Calculated properties

Measurements on EuAl2Si2 (P-3m1) find a volume of 21.98 Å³/atom (293 K, diffraction). PBE predicts that EuAl2Si2 (P-3m1) has a cell volume per atom of 21 A^3/atom.

rev-vdW-DF2 predicts that CdSnS2 (P4mm) has a unit-cell edge length a of 5.025 Å, a lattice constant c of 3.837 Å, a density of 5.061 g/cm³ and an average nearest-neighbor distance of 2.643 Å.